First-principles data

- Ni₁₂Ga₇GeAs₄ (P6̄m2, hexagonal): r²SCAN shear modulus G 62 GPa, Young's modulus 162 GPa
- intermetallic ZrOs₃ (Pm3̄m, cubic): the RPA on the bulk modulus (on r²SCAN's orbitals) bulk modulus K calculated within the RPA 284 GPa
- CaLaTiNbO₆ (Cc, monoclinic): r²SCAN density ρ 5.60 g cm⁻³, signed distance to the hull of all other phases (positive above) 78 meV atom⁻¹, cohesive energy of the solid 6.70 eV atom⁻¹, density of states at the Fermi level 0.31 per eV per atom
- cobalt(II) selenide (P4₂/mnm, tetragonal): r²SCAN+rVV10 V/N 21.5 Å³ per atom; vs lab value: CoSe (P63/mmc): volume = 15.12 Å³/atom (diffraction)
- ScGe3N5 (P21/m): r²SCAN V/N 12.7 Å³ per atom
- intermetallic Sc₂MoMn₆ (I4₁/amd, tetragonal): r²SCAN maximum on-site magnetic moment 3.35 Bohr magnetons, magnetisation μ0M 0.00 T, magnitude of the spin polarisation of the Fermi-level density of states 0.00 %
- TlCuSiTe₃ (P222₁, orthorhombic): r²SCAN+rVV10 formation enthalpy -0.14 eV atom⁻¹
- Bi₂CuCoO₆ (bismuth copper cobalt oxide) (C2/c, monoclinic): r²SCAN+U+rVV10 V/N 12.3 Å³ per atom
- Mn₃In₂Ga₂Al₂Te₁₂ (Pmm2, orthorhombic): r²SCAN+rVV10 net spin moment 0.00 μ_B/atom
- BaY₂TiO₆ (barium yttrium titanium oxide) (Pnma, orthorhombic): r²SCAN+rVV10 net spin moment 0.00 μ_B/atom
- L10 MnGa (P4/mmm): r²SCAN bulk modulus B0 101 GPa
- SbBr₂Cl₉ (P1̄, triclinic): r²SCAN+rVV10 bulk modulus B0 13 GPa
- intermetallic HfMn₃Co₃Ru (R3̄m, rhombohedral): r²SCAN bulk modulus B0 181 GPa
- MgAl₂GeC₃ (Pnma, orthorhombic): r²SCAN density ρ 3.84 g cm⁻³, cohesive energy of the solid 5.05 eV atom⁻¹
- intermetallic NiBe₂ (I4/mmm, tetragonal): r²SCAN shear modulus G 125 GPa, Young's modulus 301 GPa
- intermetallic Ni₆PtGa (P4/mmm, tetragonal): GGA-PBEsol net spin moment 0.40 μ_B/atom
- CdBr₂Cl₃ (P1̄, triclinic): HSE calculated bandgap energy 1.87 eV
- BaZnTi₂N₄ (barium zinc titanium nitride) (Pc, monoclinic): r²SCAN+rVV10 net spin moment 0.00 μ_B/atom
- Nb₂V₅O₁₀ (niobium vanadium oxide) (P1̄, triclinic): HSE calculated bandgap energy 1.51 eV
- Cu₃MgSi₄O₁₂ (P2₁, monoclinic): r²SCAN+U V/N 10.7 Å³ per atom
- Te₂S₄ (Cmc2₁, orthorhombic): rev-vdW-DF2 formation enthalpy 0.04 eV atom⁻¹
- Ti₄Te₅ (titanium telluride) (C2/m, monoclinic): r²SCAN+rVV10 (remark: the magnetic order is undecided) maximum on-site magnetic moment 1.28 Bohr magnetons, magnetisation μ0M 0.00 T, magnitude of the spin polarisation of the Fermi-level density of states 0.00 %, FM stabilisation energy against the most favourable competing order -9 meV per magnetic atom
- CdVO₃ (cadmium vanadium oxide) (Imma, orthorhombic): r²SCAN+U formation enthalpy -2.01 eV atom⁻¹
- intermetallic KNaHgSn(001) surface (P2₁/m, monoclinic): r²SCAN+rVV10 E_surf 0.39 J/m²
- LiIn₂Si₂N₅ (Cmc2₁, orthorhombic): r²SCAN net spin moment 0.00 μ_B/atom
- BaLaSbO5 (I4/mmm): r²SCAN net spin moment 0.00 μ_B/atom
- CoRhGe (cobalt rhodium germanide) (Cmcm, orthorhombic), double counting: fixed, bands: r2scan, kelvin: 600: r²SCAN+DMFT at 600 K with a fixed double counting, paramagnetic DMFT gap in the paramagnetic phase 0.0 eV, maximum persistent local magnetic moment along one axis in the paramagnetic state (DMFT) 0.63 Bohr magnetons, largest single-axis instantaneous local moment from dynamical mean-field theory 1.50 Bohr magnetons
- Co₂SnO₅ (cobalt tin oxide) (P2₁/c, monoclinic), non-spin-polarized: r²SCAN+U+rVV10 formation enthalpy -1.44 eV atom⁻¹
- Mg₃Al₃N₅ (magnesium aluminum nitride) (Pc, monoclinic): GW (G₀W₀@r²SCAN) calculated bandgap energy 4.13 eV
- Mg₂V₃S₅ (magnesium vanadium sulfide) (C2/m, monoclinic), double counting: following, bands: pbesol, kelvin: 600: PBEsol+DMFT at 600 K magnetic-ion character at the poorer band edge in DMFT, set to 0 if gapless or if a wide band determines the gap 82 %
- Ta₂Zn₄N (tantalum zinc nitride) (P3, trigonal): GGA-PBEsol formation enthalpy -0.39 eV atom⁻¹
- Fe2AlB2 (Cmmm): r²SCAN V/N 9.1 Å³ per atom; vs lab value: volume = 9.28 Å³/atom (diffraction)